compound  space group  case  functional  remark  result  experiment
TaNb2W6Al3  Immm  -  r2SCAN meta-GGA  -  density of states within about 0.4 eV of the Fermi level 0.866 states/eV per atom; shear modulus (Hill average) 50.25 GPa; Young's modulus (Hill average) 140.3 GPa; highest zone-centre vibration of the computed cell 321.4 cm⁻¹; Poisson's ratio (Hill average) 0.396; longitudinal speed of sound in a polycrystal 4.663 km/s  -
KAuC2  P4/mmm  (1 1 0) face, thickness t = 9.0 Å  HSE06 hybrid DFT  -  surface energy 0.14 J/m2  -
orthorhombic Sb2Se3  Pnma  -  r2SCAN+D3(BJ)  -  volume 27.6 Å³/atom  volume 26.92 Å³/atom (diffraction)
Sr2NiO3Cl  P4/nmm  (1 0 0) face, thickness t = 3.8 Å  HSE06 hybrid DFT  -  largest spin moment on one atom 0.956 μB  -
CaIrIn4  Pmma  (0 0 1) face, thickness t = 22.3 Å  DFT (PBEsol)  -  work function 3.47 eV  -
Ba2ZnIn  -  (110) thin film, about 14 Å thick, with strontium in place of the outermost barium  DFT (PBEsol)  -  density of states within about 0.2 eV of the Fermi level 0.852 states/eV per atom  -
Rb3As2  C2/c  -  HSEsol  -  density of states within about 0.4 eV of the Fermi level 0.729 states/eV per atom  -
V-phase Sc2AlSi2  -  (1 0 0) face, thickness t = 13.1 Å  DFT-LDA  doubtful: it includes the strain energy of another functional's geometry  surface energy 1.73 J/m2  -
Sc4BBrCl4  C2/m  neutral B interstitial, 30-atom cell  HSE12s  -  density of states within about 0.4 eV of the Fermi level 0.228 states/eV per atom  -
Zr2CoS4  Cm  (0 1 0) face, thickness t = 3.6 Å  HSE12s  doubtful: this k-mesh is coarse for a metal  ionization potential 5.23 eV  -
Au4Ag2CdSn2  Cm  -  PET-OMat-S (machine-learned potential)  -  elastic Debye temperature 121.7 K  -
Mg3ScNi4  P4/mmm  neutral Va_Sc, calculated in a cell of 32 atoms  DFT (PBEsol)  doubtful: the average over energy may be far from the value at the Fermi level itself, and can even change the other way  density of states within about 0.4 eV of the Fermi level 0.526 states/eV per atom  -
HfSeH2  R3m  neutral Va_H (site 2 of 2), 32-atom cell, μi = μi(pure element)  r2SCAN+D3(BJ)  doubtful: it includes the strain energy of another functional's geometry  formation energy 0.52 eV  -
Zr3Co2Cu  P4/mmm  (1 1 0) face, thickness t = 9.0 Å  optPBE-vdW  -  work function 3.89 eV  -
Hf3GeCN  P-3m1  -  HSE06 hybrid DFT  -  density of states within about 0.4 eV of the Fermi level 0.252 states/eV per atom  -
Hf3TiV6Mo4  Cm  -  HSE06 hybrid DFT  doubtful: the reference from which the result counts may be unsound  energy of mixing from Ti2V3Mo2 and Hf2V3Mo2 in the R-3m structure 13.58 meV/atom  -